First-principles data

Within rev-vdW-DF2, (HBr)2(SBr2) (space group C2) is found to have a formation enthalpy of -0.05 eV per atom.
Within PBEsol, harmonic, LaPt2Si2 (space group P4/nmm) is found to have a minimum PBEsol ω_opt at Γ (< 0 if imaginary) of 63 cm⁻¹, a PBEsol wavenumber of the highest mode at q = 0 with no LO-TO correction of 353 cm⁻¹, a lowest cell-doubling zone-boundary phonon frequency from PBEsol (imaginary frequencies given as negative) of 38 cm⁻¹, a PBEsol frequency of the most unstable phonon mode (negative, or 0 if no mode is unstable) of 0 cm⁻¹, a PBEsol highest phonon frequency ω_max of 359 cm⁻¹ and a PBEsol mean phonon frequency ⟨ω⟩ of 180 cm⁻¹.
Within PBE, Hf2Ni2Sn (space group P4_2/mnm) is found to have an average volume per atom of 17.0 Å^3/atom.
Within r2SCAN, CaLu2HfO6 (space group R3) is found to have an average volume per atom of 13.4 Å^3/atom.
Cu2O(SeO4) (space group C2/c) was studied in r2SCAN, where its formation enthalpy equals -0.65 eV per atom.
Ca2MnPCl3 (space group P3m1) was studied in r2SCAN, where its magnetic moment per atom equals 0.00 Bohr magnetons per atom.
Within r2SCAN, sodium hexafluorobismuthate (space group R-3) is found to have an ε∞ (r2SCAN) of 2.08.
Sr2CaGeH2 (space group Cmcm) was studied in r²SCANh, where its average volume per atom equals 23.8 Å^3/atom.
Within r²SCANh, Li4Ba3Ge2N6 (space group C2/m) is found to have a magnetic moment per atom of 0.00 Bohr magnetons per atom.
m-gallium telluride was studied in PBE, where its average volume per atom equals 34.6 Å^3/atom. Experimentally, GaTe (C2/m) has a volume of 29.94 Å³/atom (diffraction).
Pb2HgF6 (space group P-62m) was studied in DD-RSH-CAM with spin-orbit coupling, where its calculated band gap equals 4.97 eV.
KNaPo2 (space group P6_3/mmc) was studied in r²SCAN+rVV10, where its magnetic moment per atom equals 0.00 Bohr magnetons per atom.
Within PBE, stannous fluoride (space group Fm-3m) is found to have a formation enthalpy of -2.19 eV per atom. In experiments on SnF2 (C2/c), the formation enthalpy is -672.1 kJ/mol (at 298 K, by solution calorimetry).
AuInCl4 (space group P2_1/c) was studied in r2SCAN, where its mass density equals 4.48 g/cc, its formation energy ΔEcp relative to the most competing phases equals 78 meV/atom and its cohesive energy equals 2.80 eV per atom.
Within HSE06, Lu2O2Te (space group I4/mmm) is found to have a calculated band gap of 1.24 eV.
Within r2SCAN, Cu3V2O8 (space group P-1) is found to have a mass density of 5.09 g/cc, a formation energy ΔEcp relative to the most competing phases of 26 meV/atom and a cohesive energy of 5.05 eV per atom. Measurements on it find a density of 4.5 g/cm³ (mcbirneyite, calculated from X-ray cell).